Simulation summary

According to PET-OMat-S (machine-learned potential), tetragonal GdBi2O4I in No. 123 has a volume per atom of 19.3 Å^3/atom. Experimentally, it has a volume of 18.45 Å³/atom (diffraction). At the PBEsol level, B4 MgO shows a volume per atom of 11.9 Å^3/atom. When MgO (Fm-3m) is measured, the volume is 9.35 Å³/atom (300 K, diffraction). At the r²SCAN level, trigonal Ga2CS in No. 156 (+3% (0001) biaxial strain) shows a volume per atom of 16.9 Å^3/atom. According to rSCAN, rhombohedral KNbO3 has a calculated band gap of 2.99 eV. According to HSE06@PBE, Lu2TaNbO8 in C2 has a calculated band gap of 5.65 eV. According to PET-OMat-S (machine-learned potential), rhombohedral Mo-Co compound MoCo in No. 166 (+0.75% (0001) biaxial strain) has a volume per atom of 13.4 Å^3/atom. According to GW (G0W0@PBE), zinc-blende AlAs in F-43m (+0.5% biaxial strain in the (001) plane) has a calculated minimum vertical band gap of 2.395 eV. As measured, unstrained AlAs (zincblende, F-43m) has a smallest direct gap of 3.1 eV (low temperature). According to rSCAN, Cu3NbTe2S2 in Cmm2 (remark: doubtful: it includes the strain energy of another functional's geometry) has a heat of formation of -0.56 eV/atom. According to LDA, trigonal ordered Ti0.5Zr0.5S2 in No. 164 (+1.2% (0001) biaxial strain) has a volume per atom of 19.4 Å^3/atom. At the LDA level, LaBiAl2O6 in I-42m shows a conduction-band effective mass of 0.28 m₀. At the PBEsol level, trigonal MgCd2ZnS4 (magnesium cadmium zinc sulfide) in No. 156 shows an incompressibility of 63 GPa. According to HSE06, an ultrathin sheet of MnLa2Se2Te2 has a largest atomic spin magnetic moment of 4.519 μ_B.